Calculated properties

crystal  symmetry  case  functional  remark  result  measured
LiIn2PSe2  Cc, #9  -  HSE06  -  volume per atom 26.2 Å³ per atom  -
MoSi(110) surface  P4/nmm, #129  -  r2SCAN  -  surface energy γ 2.21 J m⁻²  -
YCuTe2  I-42d, #122  -  r2SCAN+rVV10  -  volumetric mass density 5.19 g/cc; energy above the lowest-energy combination of other phases 280 meV/atom; cohesive energy (E_coh) 4.17 eV atom⁻¹  -
ZnPdF6(01-12) surface  R-3, #148  -  HSE06, as a correction to r2SCAN+rVV10  -  HSE06-calculated ionization energy (IE) 11.01 eV; HSE06 electron affinity 7.08 eV  -
CaCuAs2O7  P2_1/c, #14  -  r2SCAN  -  elastic shear modulus 40 GPa; elastic modulus 104 GPa  -
antiperovskite Pr3InN(100) surface  Pm-3m, #221  -  RPBE  on the Pr2N side of (100), next to Pr  DFT-RPBE energy of side-by-side N2 dissociation products -1.93 eV  -
HfSeS  P3m1, #156  -  optB86b-vdW  -  volumetric mass density 6.82 g/cc; energy above the lowest-energy combination of other phases 1 meV/atom  -
YTa7O19  P-6c2  -  HSE06  -  volume per atom 12.3 Å³ per atom  -
Na3CuCl4  Pmn2_1, #31  -  r2SCAN  -  elastic shear modulus 3 GPa; elastic modulus 9 GPa  -
Ba5Y8Mn4O21  I4/m  -  r2SCAN+U  -  theoretical E_g^dir 2.39 eV; theoretical band gap with SOC 2.39 eV  -
L11 PdPt  -  -  r2SCAN  -  formation energy from the elements -0.04 eV atom⁻¹  -
InSiTe3  P-31m, #162  Ga interstitial defect (Ga_i)  a hydrogen-like model (on r2SCAN+rVV10's band mass)  a hydrogen-like estimate  donor level below the CBM (HSE06) 0.02 eV  -
RbCu2TaSe4  Ama2  -  r2SCAN  -  volumetric mass density 5.45 g/cc; energy above the lowest-energy combination of other phases -10 meV/atom; cohesive energy (E_coh) 4.21 eV atom⁻¹  -
TiSi  Fm-3m  no spin  r2SCAN  -  volumetric mass density 3.83 g/cc; cohesive energy (E_coh) 5.13 eV atom⁻¹; DOS at the Fermi level 0.212 per eV per atom  TiSi (FeB type, Pnma): density = 4.34 g/cm³
PbGeO4  I41/a  -  r2SCAN+rVV10  -  elastic shear modulus 52 GPa; elastic modulus 140 GPa  -
δ-NiIn  Pm-3m  -  r2SCAN  -  volumetric mass density 9.54 g/cc; energy above the lowest-energy combination of other phases 110 meV/atom; cohesive energy (E_coh) 3.62 eV atom⁻¹; DOS at the Fermi level 0.43 per eV per atom  -
Ti2InN  P63/mmc  (10-10) surface  r2SCAN  -  E_ads of CO (r2SCAN) -1.634 eV  -
Ag8In7TcTe8Se8(110) surface  C2, #5  -  r2SCAN+rVV10  perhaps lowered by a distortion  surface energy γ 0.45 J m⁻²  -
alpha-ZnMoO4  -  -  HSE06  -  theoretical E_g^dir 5.37 eV; theoretical band gap with SOC 5.31 eV; volumetric mass density 4.26 g/cc; energy above the lowest-energy combination of other phases -23 meV/atom  optical gap = 3.96 eV (roughly, as the cut-off of a 2 mm thickness, at an unstated temperature, by optical transmission, on a single crystal), density = 4.34 g/cm³
Ba8Zr7TiO24  Pm-3m, #221  -  r2SCAN0  -  magnetic moment 0.00 μB per atom  -
LiTbCu2P2  P-3m1, #164  -  r2SCAN  -  bulk modulus B_0 94 GPa  -
MoNi8  I4/mmm  -  r2SCAN  -  formation energy from the elements 0.00 eV atom⁻¹  -
orthoenstatite MgSiO3  -  -  r2SCAN  -  volumetric mass density 3.21 g/cc; energy above the lowest-energy combination of other phases -6 meV/atom; cohesive energy (E_coh) 6.05 eV atom⁻¹  density = 3.2 g/cm³ (enstatite, orthorhombic)
La16VSi11  P-4, #81  -  PBEsol  -  volumetric mass density 5.61 g/cc; energy above the lowest-energy combination of other phases 141 meV/atom; DOS at the Fermi level 0.63 per eV per atom  -
B2 NiAl  -  -  r2SCAN, from the Fermi surface  -  average unscreened plasma frequency 7.34 eV  -
Ge2Te3  R-3m, #166  -  r2SCAN+rVV10  -  magnetic moment 0.00 μB per atom  -
BaSc2Bi2O  P4/mmm, #123  -  r2SCAN  -  volume per atom 26.2 Å³ per atom  -
NiMn3O8  R-3m  -  r2SCAN+U+rVV10  -  volume per atom 10.3 Å³ per atom  -
Ruddlesden-Popper Ba2SnO4(001) surface  -  -  HSE06, as a correction to r2SCAN  -  HSE06 electron affinity 0.35 eV; HSE06-calculated ionization energy (IE) 4.72 eV  -
Sn2SiSe6  Ibam  -  G0W0 with the Bethe-Salpeter equation (from r2SCAN)  -  lowest direct excitonic transition energy from G₀W₀ and the Bethe–Salpeter equation 2.26 eV; theoretical exciton binding energy included in the optical gap 0.25 eV  -
Pt8Ga7Sn9  F-43m  no spin  r2SCAN  -  volumetric mass density 10.63 g/cc; cohesive energy (E_coh) 4.47 eV atom⁻¹; DOS at the Fermi level 0.304 per eV per atom  -
Sr2Ga3Al  P-6m2, #187  -  r2SCAN  -  volumetric mass density 4.34 g/cc; energy above the lowest-energy combination of other phases 3 meV/atom; cohesive energy (E_coh) 3.14 eV atom⁻¹; DOS at the Fermi level 0.41 per eV per atom  -